DFT results

Task: estimate the DFT (PBEsol) result for monoclinic HZO (space group Pc) (+1% biaxial strain in the (100) plane).
Answer: average volume per atom 12 Å3/atom

Q: What does WC give for orthorhombic TaNiAl (space group Cmmm)?
A: The electronic DOS in a window of about ±0.2 eV centered on the Fermi energy is 0.782 states/eV per atom.

Task: estimate the DFT (PBE) result for tetragonal barium ditelluride (space group I4/mcm) (+1% biaxial strain in the (001) plane).
Answer: direction-averaged hole mass mh (harmonic mean) 0.386 m₀, ΔE vs. the undeformed cell 1.415 meV atom⁻¹ and average in-plane stress (tensile positive) 0.559 GPa

Q: What does BLYP give for SnO2 (space group P42/nmc)?
A: The average volume per atom is 13 Å3/atom.
Measurements on SnO2 (P42/mnm) find a volume of 11.92 Å³/atom (diffraction).

Task: estimate the DFT (PBE) result for Pd (space group Fm-3m).
Answer: theoretical density 11.55 g/cc, mean nearest-neighbour (NN) spacing 2.787 Å, unit-cell parameter a 3.941 Å and mean distance d_avg of the 12 nearest atoms from the Pd site 2.787 Å
Measurements on it find a density of 12 g/cm³ (cubic, 293 K) and a = 3.891 Å.

Task: estimate the PET-OMat-S (machine-learned potential) result for Co2SeS (space group P-6m2).
Answer: B0 110 GPa

Q: What does DFT (PBEsol) give for rhombohedral bismuth antimonide (space group R3m)?
A: The unit-cell parameter a is 4.425 Å, the unit-cell parameter c is 11.34 Å, the theoretical density is 8.566 g/cc and the mean nearest-neighbour (NN) spacing is 3.004 Å.
In experiments on BiSb (R-3m), the density is 8.392 g/cm³ (284.15 K, specific gravity of Bi-Sb alloy).

Task: estimate the MACE-MPA-0 (machine-learned potential) result for ScAl3N4 (space group Pm).
Answer: ΔHf -1.5 eV per atom